DFT results

Formula, Space group, System, Method, Remark, Result, experimental value
K4Na2SbBi, No. 187, uniaxial strain ∥ [1-100]: -3.6%, rVV10, doubtful: the gap is so narrow that the bands may be crossed or inverted, calculated smallest direct gap 0.036 eV, -
Zr2InN MAX phase, -, "biaxial ε∥ = -1.6%, (0001) plane", SevenNet-0 (machine-learned potential), -, energy difference ΔE with respect to the unstrained lattice 3.037 meV/atom; avg. in-plane stress (+ = tension) -1.737 GPa, -
Ti3Ru2Tl3, No. 189, -, optPBE-vdW, -, E_f -0.06 eV atom⁻¹, -
Ni2SiO4, No. 227, uniaxial strain ∥ [111]: -0.5%, DFT (PBEsol), -, "largest on-site spin moment 1.552 μ_B; energy difference ΔE with respect to the unstrained lattice 0.189 meV/atom; uniaxial stress (+ tensile, − compressive) -1.119 GPa", "unstrained Ni2SiO4 (Pnma): ordered moment 2.08 μB (for Ni, 2 K, neutron powder diffraction)"
Hf2CSe MAX phase, -, -, DFT-LDA, -, V/N 15.1 Å3/atom, -
NaSnF2Br, No. 11, -, HSE06 hybrid DFT, -, electron effective mass 0.64 m_0, -
Ti3SiC, No. 63, -, DFT (PBEsol), -, lowest zone-centre optic mode frequency (negative when imaginary) 173.2 cm⁻¹, -
Ni12AlSb3, No. 123, -, DFT (PBEsol), -, E_f -0.25 eV atom⁻¹, -
ZrSiTe4, No. 36, pressurized to 1.5 GPa, r2SCAN+rVV10, -, calculated Eg 0.41 eV, -
Fe2Pt3Ni3, No. 8, -, EAM (force field), -, polycrystalline shear modulus in the Voigt-Reuss-Hill approximation 48.91 GPa; aggregate Young's modulus Y (VRH) 134.2 GPa; νH 0.372; vL (polycrystal) 4.052 km/s; transverse wave speed cT in a polycrystalline solid 1.830 km/s; elastic Debye temperature θD 265.4 K, -
CaZrIrAl, F-43m, -, mTASK, -, calculated Eg 1.49 eV, -
FeCo3Al2, No. 123, uniaxial strain ∥ [001]: -0.5%, DFT (PBEsol), -, length of lattice vector a 2.829 Å; lattice constant c 8.396 Å; density ρ 7.083 g/cm³; average nearest-neighbor distance ⟨dNN⟩ 2.429 Å; shortest bond length from Al to its first coordination sphere 2.449 Å; maximum distance from Al to its first-shell neighbors 2.467 Å, -